formula; space group; case; measured; functional; remark; result
selenium (Se); C2221, No. 20; -; Se (P3221): smallest direct gap 1.95 eV (at an unstated temperature); DFT-LDA; -; calculated Eg (direct) 1.167 eV
Co-Pt-Ni compound Co2Pt2Ni3; Cm, No. 8; -; -; DFT-LDA; -; "N(E) within ~0.2 eV of EF 1.164 states/eV per atom; near-EF spin polarization -67.04 %; largest local magnetic moment (spin contribution) 1.779 Bohr magnetons"
Mn-Fe-Pt-Ni compound MnFe5PtNi; Amm2, No. 38; -; -; DFT (PBEsol); -; "N(E) within ~0.2 eV of EF 0.970 states/eV per atom; near-EF spin polarization -34.37 %; largest local magnetic moment (spin contribution) 3.121 Bohr magnetons"
Nb2Co2GeSi; Pmc21, No. 26; -; -; MACE-MPA-0 (machine-learned potential); -; ΔEf -0.60 eV/atom
Sn3Ge3Se5Te; P4mm, No. 99; -; -; PET-OMat-S (machine-learned potential); without LO-TO splitting; highest optical phonon frequency at Γ 195 cm-1
Sc3AlN4; P2/m; -; -; r2SCAN meta-GGA; -; "theoretical density 4.209 g/cm3; mean nearest-neighbour distance 2.166 Å; a 5.417 Å; b-axis length 3.117 Å; cell parameter along the c axis 10.33 Å; angle β between the conventional lattice vectors a and c 99.86 deg"
Co-Pt-Cu compound Co2Pt2Cu3; C2/m, No. 12; +1.5% biaxial strain parallel to (001); -; HSE03; -; magnetization M 0.69 Bohr magnetons per atom
Nb-Ru-Ir-Cu compound NbRuIrCu; Pmmm, No. 47; -; -; vdW-DF; -; volume 15.0 Å³/atom
Ti4Co2AuIn4; P2/m; -; -; BEEF-vdW; -; N(E) within ~0.4 eV of EF 0.776 states/eV per atom
C6H14N8NiO2; P21/c, No. 14; at 8 GPa; -; SCAN; -; calculated Eg (direct) 1.467 eV
Ba2Cu2AsSbF2; P4mm, No. 99; -1.2% biaxial strain parallel to (001); -; r2SCAN meta-GGA; -; "a 4.274 Å; cell parameter along the c axis 9.421 Å; theoretical density 6.140 g/cm3; mean nearest-neighbour distance 2.554 Å; shortest F–neighbor distance in the first coordination shell 2.618 Å; longest F–neighbour distance in the first coordination sphere 2.657 Å"
SrMg2Rh4Si4; I-42m; at 5 GPa; -; DFT (PBEsol); -; N(E) within ~0.4 eV of EF 0.344 states/eV per atom
titanium cobalt boride (TiCo3B2); P6/mmm, No. 191; -; -; PBEsol+DMFT; -; "largest screened d-shell local moment in the paramagnetic phase 0.218 Bohr magnetons; largest instantaneous d-shell magnetic moment 1.585 Bohr magnetons; QP mass enhancement 1.297"
Mn-Sn-Ni compound MnSnNi6; P4/mmm, No. 123; -; -; MACE-MPA-0 (machine-learned potential); -; ΔEf -0.15 eV/atom
W-Co-Pt-Ni compound W2CoPt2Ni; P4mm, No. 99; -; -; MACE-MPA-0 (machine-learned potential); -; lowest q = 0 optical phonon frequency ν_opt (minus sign if imaginary) 70.67 cm-1
Ta-Mn-Al compound Ta2Mn3Al; P4/mmm, No. 123; -; -; rMS-RPBEl; -; volume 13.6 Å³/atom